formula & symmetry & case & functional & remark & result & experiment \\
\hline
Ga$_{4}$In$_{2}$Te$_{5}$Se & - & neutral vacant tellurium site (site 5 of 5) in a sheet, 36-atom cell, chemical potentials of the pure elements & DFT-r2SCAN & - & defect formation energy 2.5 eV & - \\
NiCO3 & R-3c & - & DFT-PBEsol & not the ground state & maximum site-projected spin moment 1.590 μB & ordered moment = 1.9 μB (for Ni, at 4.5 K, by neutron diffraction, on a powder) \\
Ca6Zn5Ga & Cmmm & (010) surface, 22.9 Å film & r²SCAN+SOC & - & work function Φ 3.1 eV & - \\
TiHfSi & P4/nmm & (100) facet, film thickness 11.2 Å & DFT-r2SCAN & - & mean NN distance 2.656 Å; slab thickness d between the centres of the outermost atoms 9.579 Å; minimum interatomic distance 2.614 Å & - \\
Ni$_{2}$Rh$_{7}$ & P-31m & platinum substituting for nickel, 1 out of 6 & r²SCAN+rVV10 & - & mean density of states in a window of roughly ±0.4 eV centred on E$_{F}$ 1.310 states/eV per atom; spin polarization near E$_{F}$ -0.26 %; maximum site-projected spin moment 0.972 μB & - \\
GaPdU & P-62m & (10-10) facet, film thickness 11.7 Å & DFT-PBEsol & - & surface formation energy 1.8 J/m² & - \\
BiMnCsCl$_{6}$ & P312 & - & DFT-PBEsol & without LO-TO splitting & highest phonon wavenumber at q = 0 (without LO–TO splitting) 250 cm-1 & - \\
zinc diarsenide & P2$_{1}$/c & - & HISS & - & calculated largest eigenvalue gap in the neighborhood of the Fermi level 1.201 eV; calculated energy separation between the highest filled and lowest empty states 1.201 eV & band gap = 1.05 eV (monoclinic, exciton optical spectroscopy) \\
Ir$_{2}$SrSi$_{2}$ & I4/mmm & - & HSE12 & - & mean density of states in a window of roughly ±0.2 eV centred on E$_{F}$ 0.196 states/eV per atom & - \\
AuCaP & P6$_{3}$/mmc & tin substituting for phosphorus, 1 out of 8 & MS2 & doubtful & ΔE$_{sub}$ 0.8 eV & - \\
Ni$_{5}$Ir & P-62m & - & DFT-PBEsol & - & mean density of states in a window of roughly ±0.4 eV centred on E$_{F}$ 1.540 states/eV per atom; spin polarization near E$_{F}$ -41.26 %; maximum site-projected spin moment 0.727 μB & - \\
Ga$_{6}$ZnCa$_{2}$ & C2/m & (110) facet, film thickness 5.0 Å & HISS & doubtful: it includes the strain energy of another functional's geometry & surface formation energy 0.7 J/m² & - \\